{"formula": "GaNb2", "sg": "I4/mmm, No. 139", "xc": "PBEsol+SOC", "calculated bandgap [eV]": 0.0}
{"formula": "marshite (CuI)", "case": "at 2 gigapascals", "xc": "HSE06", "calculated bandgap [eV]": 2.8, "expt.": "CuI (F-43m) at ambient pressure: band gap 3.1 eV (approximate value)"}
{"formula": "SnCu2BeSeS3", "sg": "P1, No. 1", "xc": "r²SCAN0", "calculated bandgap [eV]": 2.6}
{"formula": "AgYAl", "sg": "P63/mmc", "case": "on the lattice of MgYAl", "xc": "HSEsol+SOC", "calculated bandgap [eV]": 0.0}
{"formula": "In2AlCo6Sc3", "sg": "C2/m, No. 12", "xc": "r²SCAN", "calculated bandgap [eV]": 0.0}
{"formula": "YLuO3", "sg": "P21/m, No. 11", "case": "constrained to the LaYO3 lattice", "xc": "r²SCAN+D3(BJ)", "calculated bandgap [eV]": 3.4}
{"formula": "TiAg2Li2S4", "sg": "C222, No. 21", "xc": "HSE12s+SOC", "calculated bandgap [eV]": 2.6}
{"formula": "Al2Ca3Te6", "sg": "R3, No. 146", "case": "-1% isotropic strain within the (0001) plane", "xc": "DD-RSH-CAM", "calculated bandgap [eV]": 1.9}
{"formula": "AlInMg5", "sg": "P4/mmm, No. 123", "xc": "r²SCAN", "calculated bandgap [eV]": 0.0}
{"formula": "RuTe2", "sg": "Pa-3", "case": "at 3 GPa", "xc": "LDA", "calculated bandgap [eV]": 0.0, "expt.": "RuTe2 (Pa-3) at ambient pressure: band gap 0.39 eV (single crystal, optical absorption)"}
{"formula": "AlGaInP3", "sg": "C2221, No. 20", "xc": "r²SCAN+D4", "calculated bandgap [eV]": 1.9}
{"formula": "LiNaBr2", "sg": "P4/mmm, No. 123", "xc": "LDA", "calculated bandgap [eV]": 4.4}